CoCrO4 [Cmcm], +2.4% (010) biaxial strain
functional: DFT (PBEsol)
remark: doubtful
density of states within about 0.4 eV of the Fermi level: 0.658 states/eV per atom

cubic perovskite AgMgF3
functional: DFT (PBEsol)
Poisson's ratio (Hill average): 0.306
longitudinal speed of sound in a polycrystal: 5.199 km/s
transverse speed of sound in a polycrystal: 2.748 km/s
elastic Debye temperature: 399.1 K

ScLi2 [I4/mmm], using the ScAg2 cell parameters
functional: WC
density of states within about 0.2 eV of the Fermi level: 0.893 states/eV per atom
mean Fermi velocity: 2.722 10⁵ m/s

Fe3AlB [Pm-3m]
functional: LAK
calculated band gap: 0.00 eV

fcc Ti
functional: DFT (PBE)
bulk modulus: 107 GPa
expt.: Ti (P63/mmc): bulk modulus 106 GPa (298 K)

beta-Si3N4, uniaxial strain ε = +2% along [0001]
functional: GFN1-xTB (tight binding)
volume: 11.4 Å³/atom
expt.: unstrained Si3N4 (P63/m): volume 10.40 Å³/atom (295 K, diffraction)

Mn3Fe2Ni5 [P4/mmm]
functional: PET-OMat-S (machine-learned potential)
volume: 12.0 Å³/atom

Co2NiPtCu4 [P4mm]
functional: EAM (force field)
volume: 11.8 Å³/atom

InGaP2 [Pmc2_1]
functional: PET-OMat-S+D3(BJ) (machine-learned potential)
formation energy: -0.28 eV/atom

TiRuV4W2O20 [Pm], +2.4% uniaxial strain along [001]
functional: PET-OMAD-S (machine-learned potential)
volume: 15.6 Å³/atom

h-BN [P63/mmc], -1.5% uniaxial strain along [1-100]
functional: rev-vdW-DF2
calculated smallest direct gap: 3.561 eV
expt.: BN (hexagonal (h-BN), P63/mmc): smallest direct gap 6.45 eV (film, doped, 300 K, photocurrent excitation spectroscopy)

Ga2InP2Sb [P3m1]
functional: DFT (LDA)
formation energy: -0.20 eV/atom

Sc2AgCuCl8 [P-4], +4.5% (110) biaxial strain
functional: DFT (PBEsol)
lattice constant c: 11.07 Å
density: 2.608 g/cm³
mean distance to the nearest neighbour: 2.335 Å
shortest distance from Sc to its first shell of neighbours: 2.343 Å
longest distance from Sc to its first shell of neighbours: 2.354 Å
strain normal to the (110) plane: -3.910 %

SnCd3Se2Te2 [P4mm]
functional: DFT (LDA)
density of states within about 0.2 eV of the Fermi level: 0.265 states/eV per atom

PdNi3 [P4/mmm], uniaxial strain ε = -3.6% along [110]
functional: MEAM (force field)
energy relative to the unstrained cell: 6.554 meV/atom
uniaxial stress, positive in tension: -4.667 GPa

Nb3VC2 [P3m1], +4.5% shear deformation between [1-100] and [11-20]
functional: DFT (PBEsol)
energy relative to the unstrained cell: 11.35 meV/atom
shear stress: 6.158 GPa

Ti3PtSi4 [Pm], -0.75% (010) biaxial strain
functional: DFT (PBE)
volume: 14.8 Å³/atom

WMoS4 [P-6m2], (0001) in-plane biaxial strain of +3%, no out-of-plane cell relaxation
functional: GW (G0W0@LDA)
calculated band gap: 0.90 eV
expt.: unstrained WMoS4 (alloy, P63/mmc): band gap 1.4 eV (photoluminescence at ambient conditions)

MgY4ScOs2 [R-3m]
functional: PET-OMat-S (machine-learned potential)
shear modulus (Hill average): 16.65 GPa
Young's modulus (Hill average): 46.64 GPa
elastic constant C11: 102.7 GPa
elastic constant C12: 66.46 GPa
elastic constant C13: 64.09 GPa
elastic constant C33: 109.3 GPa

MgZnO2 [P-4m2], -1.5% (001) biaxial strain
functional: DFT (PBE)
lattice constant a: 3.235 Å
lattice constant c: 4.651 Å
density: 4.152 g/cm³
mean distance to the nearest neighbour: 1.985 Å
shortest distance from Mg to its first shell of neighbours: 1.978 Å
longest distance from Mg to its first shell of neighbours: 1.978 Å

In4TeSeS2 [P3m1]
functional: DFT (LDA)
remark: doubtful: the gap is so narrow that the bands may be crossed or inverted
calculated smallest direct gap: 0.081 eV

CdI2-type VTe2, uniaxial strain ε = +2% along [0001]
functional: PBE+rVV10L
density of states within about 0.2 eV of the Fermi level: 0.675 states/eV per atom
mean Fermi velocity: 3.293 10⁵ m/s
spin polarisation near the Fermi level: 0.66 %
largest spin moment on one atom: 0.713 μB

TiWO5 [Pmc2_1], -1% (001) biaxial strain
functional: DFT (PBE)
lattice constant a: 3.457 Å
lattice constant b: 5.517 Å
lattice constant c: 11.96 Å
density: 4.538 g/cm³
mean distance to the nearest neighbour: 1.818 Å
shortest distance from W to its first shell of neighbours: 1.752 Å

HfSiO4 [Cmmm]
functional: HSE06@PBE
calculated smallest direct gap: 3.818 eV

CdHgSe2 [P3m1], uniaxial strain ε = -0.75% along [1-100]
functional: Stillinger-Weber (force field)
lowest optical phonon at the zone centre (negative if imaginary): 58.66 cm⁻¹

Si5C4Sn [R3m], at 4.5 GPa
functional: rev-vdW-DF2
density of states within about 0.2 eV of the Fermi level: 0.223 states/eV per atom

Li2AgBi [F-43m], +1.5% [001] uniaxial strain, lateral dimensions fixed
functional: DFT (r2SCAN)
mean distance to the nearest neighbour: 2.951 Å
shortest distance from Ag to its first shell of neighbours: 2.951 Å
longest distance from Ag to its first shell of neighbours: 2.951 Å

WTiSe2Te2 [P-6m2]
functional: PBE+D3(BJ)
volume: 22.3 Å³/atom

epsilon-TaN [P-62m]
functional: PW91
density of states within about 0.2 eV of the Fermi level: 0.098 states/eV per atom

InBNP [P-6m2]
functional: PBE+D3
remark: doubtful
elastic constant C44: 4.23 GPa
Poisson's ratio (Hill average): 0.329

GaBP2 [P3m1], +1% (0001) biaxial strain
functional: DFT (PBEsol)
lowest optical phonon at the zone centre (negative if imaginary): 115.2 cm⁻¹

Sc4TiN4P [Cm]
functional: DFT (LDA)
calculated band gap: 0.00 eV